Computed values

Compound	Space group	System	experiment	Functional	Remark	Highest optical phonon frequency at Γ [cm^-1]
ZrIrCu	Cmcm	under an applied pressure of 15 GPa	-	PBEsol	without LO-TO splitting	272
Ta2Co	I4/mcm	-	-	r²SCAN	without LO-TO splitting	327
WCu4	I4/m	-	-	PBEsol	without LO-TO splitting	250
H3BOF4	P-1	-	-	HSE06+D3(BJ)	without LO-TO splitting	3300
Pb2Ge3C	Imm2	-	-	LDA	without LO-TO splitting	622
SnTiO3	P21/m	-2.4% biaxial strain in the (010) plane	unstrained SnTiO3 (R-3): highest zone-centre phonon 706 cm⁻¹ (powder, 300 K, Raman)	rVV10	without LO-TO splitting	758
rock-salt NaF	-	-1.5% isotropic strain within the (111) plane	unstrained NaF (Fm-3m): highest zone-centre phonon 250.5 cm⁻¹	PBEsol	doubtful; without LO-TO splitting	264
BaPb3S4	Cmmm	ε_[010] = -1.6%, uniaxial	-	PBEsol	without LO-TO splitting	258
MgCdHg3Se5	R3m	-	-	r²SCAN	without LO-TO splitting	288
Pd2B	Pnnm	+2% strain along [001], no Poisson relaxation	-	HSE06	without LO-TO splitting	557
Sn2Ge3SeTe4	R3m	-	-	rVV10	without LO-TO splitting	163
NaGeAs	P63mc	-	-	PBEsol	without LO-TO splitting	270
AgCuAl2Te4	I-42m	-	-	LDA	without LO-TO splitting	343
L12 Fe3Ga	-	-	-	HSE06	without LO-TO splitting	288
MgYCu3Ag	R3m	-	-	PBEsol	without LO-TO splitting	263
MnZnSn2O6	R3	-	-	PBEsol	without LO-TO splitting	576
Ag4Al3	Immm	under biaxial strain of +2% in the (001) plane, other dimensions fixed	-	EAM (force field)	doubtful: it relaxed to a cell whose proportions differ from the given one's by over 8%; without LO-TO splitting	231
WCuNi2	I-4m2	on the lattice of WPtNi2	-	PBEsol	without LO-TO splitting	215
Ti2S	P-3m1	-	-	PBEsol	without LO-TO splitting	409
AlPdNiIn	F-43m	-	-	PBEsol	without LO-TO splitting	233
TaW3Mo4	Pmmm	under biaxial strain of +1.5% in the (100) plane, other dimensions fixed	-	PET-OMat-S (machine-learned potential)	without LO-TO splitting	238
LaCo3Pd2	Cmmm	-	-	r²SCAN	without LO-TO splitting	284
D022 NbPd3	I4/mmm	-1.5% biaxial strain in the (110) plane	-	PET-OMat-S (machine-learned potential)	without LO-TO splitting	215
SrLaPt2Zn2	P-3m1	-	-	BEEF-vdW	without LO-TO splitting	167
SnGeSi6	Pm	+1.5% shear strain between [100] and [001]	-	GFN1-xTB (tight binding)	without LO-TO splitting	469
Sr2Fe2OSe2F2	I4/mmm	under an applied pressure of 8 GPa	-	r²SCAN	without LO-TO splitting	515
Sr2TeCl2	P-3m1	-	-	PET-OMat-S (machine-learned potential)	without LO-TO splitting	173
MgIr3	Imm2	-	-	optPBE-vdW	without LO-TO splitting	327
Ag2CdSe4	I41/a	at 6 GPa	-	MACE-MPA-0 (machine-learned potential)	without LO-TO splitting	201
ordered BeS0.8Te0.2	I-4m2	-	-	SevenNet-0 (machine-learned potential)	without LO-TO splitting	612
V2In	I4/mmm	-	-	PBEsol	without LO-TO splitting	297
TaMoAuPt	Pmmm	at the lattice parameters of TaMoRhPt	-	PBEsol	without LO-TO splitting	224